Computed values

Calculations on orthorhombic AsO4P in Pnma, orthorhombic (-1% biaxial strain in the (100) plane) with r²SCAN+D3(BJ) yield a volume per atom of 12 Å^3/atom. Experimentally, unstrained AsO4P (Pnma) has a volume of 12.71 Å³/atom (diffraction).
With DFT-PBE, we obtain for hexagonal O7Sb2Si in P63/m, hexagonal a volume per atom of 15 Å^3/atom.
With PET-OMat-S (machine-learned potential), we obtain for orthorhombic Co3In2Pd3Sb2 in Pmm2, orthorhombic a volume per atom of 18 Å^3/atom.
With DFT-PBEsol, we obtain for monoclinic Al6WZr in C2/m, monoclinic (-1% biaxial strain in the (001) plane) a volume per atom of 16 Å^3/atom.
With GFN1-xTB (tight binding), we obtain for monoclinic NbS3SeW in C2/m, monoclinic (-1.5% biaxial strain in the (100) plane) (remark: doubtful: the cells may differ in a second way, such as a distortion that only some of them made, so their differences needn't come from the stated change) a volume per atom of 17 Å^3/atom.
With DFT-PBEsol, we obtain for NbW in Pm-3m a volume per atom of 16 Å^3/atom.
Calculations on rhombohedral CHfNTi in R3m, rhombohedral with MACE-MPA-0 (machine-learned potential) yield a volume per atom of 11 Å^3/atom.
Calculations on orthorhombic AlCsSeTe in Fmmm, orthorhombic with DFT-PBE yield a volume per atom of 36 Å^3/atom.